In the lab, InTe (Fm-3m) shows a volume of 29.22 Å³/atom (diffraction). Within DFT-PBEsol, InTe (space group I4/mcm) is found to have an average volume per atom of 30 Å3/atom. Within rev-vdW-DF2, NbMoSe4 (space group Cm) (ε_[100] = +1.5%, uniaxial) is found to have an average volume per atom of 21 Å3/atom. MgCoO2 (space group P3m1) was studied in rigid-ion Morse (force field) (remark: not the ground state), where its average volume per atom equals 12 Å3/atom. ordered Mg0.2Zn0.8O (space group I-4m2) (at a pressure of 7.5 GPa) was studied in rigid-ion Morse (force field), where its average volume per atom equals 11 Å3/atom. Within DFT-r2SCAN, Zr2InSi (space group P63/mmc) is found to have an average volume per atom of 22 Å3/atom. Within DFT-r2SCAN, Ga6N3P2As (space group P3m1) (under biaxial strain of +1.2% in the (0001) plane) is found to have an average volume per atom of 16 Å3/atom. WTiO4 (space group Cmmm) was studied in MACE-MPA-0 (machine-learned potential) (remark: doubtful: it relaxed to a cell whose proportions differ from the given one's by over 8%), where its average volume per atom equals 12 Å3/atom. Within DFT-PBEsol, LuNbO4 (space group P21) is found to have an average volume per atom of 11 Å3/atom.